DFT results

Ru3Mo4 in I4/mmm, at the lattice parameters of W3Mo4; r2SCAN+D3(BJ)-ATM+SOC; mean density of states in a window of roughly ±0.2 eV centred on EF 1.159 states/eV per atom
Ba3Ta2O3S4 in P63; DFT-HSE06; formation enthalpy -2.29 eV/atom
BaSr4Ca4 in I4/mmm; PBEsol+D3; mean density of states in a window of roughly ±0.2 eV centred on EF 1.239 states/eV per atom
Ba2MnAl2O6 in R-3m; r2SCAN+rVV10; magnetic moment per atom 0.45 μB/atom
RbMgP in P4/nmm; DFT-r2SCAN; stiffness matrix element C13 16.10 GPa; stiffness matrix element C33 37.17 GPa; stiffness matrix element C44 13.00 GPa; Poisson's ratio (Hill) 0.222; speed of sound (longitudinal, polycrystalline) 4.360 km s⁻¹; polycrystalline transverse sound velocity 2.607 km s⁻¹
Nb2Mo2CN3 in P3m1, at 6 GPa; PET-OMAD-S (machine-learned potential); V/N 10.2 Å^3/atom
monoclinic Cu2SiS3 in Cc, shear strain of +1.8% between the [100] and [010] directions; DD-RSH-CAM; calculated band gap 3.02 eV [lab value: unstrained Cu2SiS3 (Cc): band gap = 2.56 eV (powder)]
Co6CuAu in P2/m; DFT-r2SCAN; ⟨dNN⟩ (Co site, 12-fold coordination) 2.559 Å